Computed values

According to DFT (PBEsol), the (100) surface of perovskite NaSbO3 in Pnma (11.0 Å film) has an ionization energy of 6.2 eV.
According to DFT (PBEsol), the cubic AlP(110) surface (d_slab = 5.8 Å) has an ionization energy of 5.6 eV.
According to HSE06 hybrid DFT, the KCl(001) surface (d_slab = 15.6 Å) has an ionization energy of 7.2 eV. In the lab, KCl (Fm-3m) shows an ionisation energy of 8.6 eV (slow-electron absorption).
According to DFT (PBE), the InSb(110) surface (d_slab = 9.4 Å) has an ionization energy of 4.6 eV. When it is measured, the ionisation energy is 4.77 eV (single crystal, (110) face, 300 K, p-type, 5e14 cm-3, photoelectric emission).
According to vdW-DF2, an isolated sheet of ε-GaTe in P-6m2, no. 187 (3-layer slab) has an ionization energy of 4.9 eV. Experimentally, GaTe (C2/m) has an ionisation energy of 4.95 eV.
According to PBE+D3, a sheet of AlGa5Se6 (remark: doubtful) has an ionization energy of 5.7 eV.
At the HSE06@PBE level, the orthorhombic RbTlTe(010) surface in Pnma, no. 62 (d_slab = 10.2 Å) shows an ionization energy of 4.1 eV.
At the SCAN level, the monoclinic GaAl3PAs3(010) surface in Cm, no. 8 (d_slab = 6.0 Å) shows an ionization energy of 5.6 eV.
According to DFT (PBEsol), the (010) surface of Si2N2O in Cmc21 (5.5 Å film) has an ionization energy of 6.4 eV.
According to PBE+D3(BJ), an isolated sheet of monoclinic AuAsP2Se7 in C2, no. 5 (1-layer slab) (remark: doubtful) has an ionization energy of 4.9 eV.
At the r²SCAN+D3(BJ) level, a sheet of Ga2TeSe in R3m (1 layer) (remark: doubtful) shows an ionization energy of 5.3 eV.
At the revTPSS level, a (110)-oriented film of ZnSe (~10 Å thick) shows an ionization energy of 5.7 eV.
At the r2SCAN meta-GGA level, an isolated sheet of SiAs shows an ionization energy of 5.7 eV.
According to DFT (PBE), an isolated sheet of orthorhombic Sn2AsBr in Pmn21, no. 31 (2-layer slab) has an ionization energy of 5.3 eV.
According to DFT (PBE), the monoclinic InGaSeTe(100) surface in C2, no. 5 (d_slab = 4.2 Å) has an ionization energy of 5.3 eV.
According to WC, the tetragonal CuTlSe2(110) surface in I-42d, no. 122 (d_slab = 8.3 Å) has an ionization energy of 5.1 eV.
At the r2SCAN meta-GGA level, the rhombohedral SrZrO2(11-20) surface in R3m, no. 160 (d_slab = 5.5 Å) shows an ionization energy of 2.7 eV.
At the DFT (PBE) level, the rhombohedral Mg2Sn2As3(11-20) surface in R3m, no. 160 (d_slab = 8.1 Å) shows an ionization energy of 4.5 eV.
According to rev-vdW-DF2, the rhombohedral Al2CS(11-20) surface in R-3m, no. 166 (d_slab = 6.4 Å) has an ionization energy of 4.7 eV.
According to r2SCAN meta-GGA, the trigonal Cd4As2S(11-20) surface in P3m1, no. 156 (d_slab = 8.9 Å) has an ionization energy of 5.3 eV.
At the DFT (PBEsol) level, the rhombohedral InAlPAs(11-20) surface in R3m, no. 160 (d_slab = 4.1 Å) shows an ionization energy of 5.6 eV.
At the DFT (PBE) level, a (001) film of RbBH4 (about 10 Å thick (on the ordered crystal's own axes), with F for the outermost H) shows an ionization energy of 6.3 eV.
According to HSE03, the wurtzite BeSe(11-20) surface in P63mc, no. 186 (d_slab = 7.3 Å) has an ionization energy of 6.7 eV.
According to DFT-LDA, an isolated sheet of orthorhombic WMoSe4 in Pmmn, no. 59 (1-layer slab) has an ionization energy of 5.5 eV.
At the r2SCAN meta-GGA level, the (001) surface of RuS2 in Pnnm (19.8 Å film) shows an ionization energy of 5.0 eV.
According to r²SCAN+rVV10, an isolated sheet of monoclinic BiSb3SeTe5 in Cm, no. 8 (3-layer slab) (remark: doubtful) has an ionization energy of 4.6 eV.
At the r²SCAN+rVV10 level, an isolated sheet of hexagonal BN in P-6m2, no. 187 (3-layer slab) shows an ionization energy of 6.0 eV.
At the DFT (PBE) level, the (001) surface of strontianite (SrCO3) in Pnma (8.5 Å film) shows an ionization energy of 4.5 eV.
According to TPSS, an isolated sheet of BiSb3Se6 has an ionization energy of 5.6 eV.
According to DFT (PBE), a sheet of Zn2PI (remark: doubtful) has an ionization energy of 4.5 eV.
According to DFT (PBE), the trigonal CuInO2(11-20) surface in P3m1, no. 156 (d_slab = 5.2 Å) has an ionization energy of 4.7 eV.
At the DFT (PBEsol) level, a (110)-oriented film of AlN (~11 Å thick, outermost Al replaced by Sc) shows an ionization energy of 3.5 eV.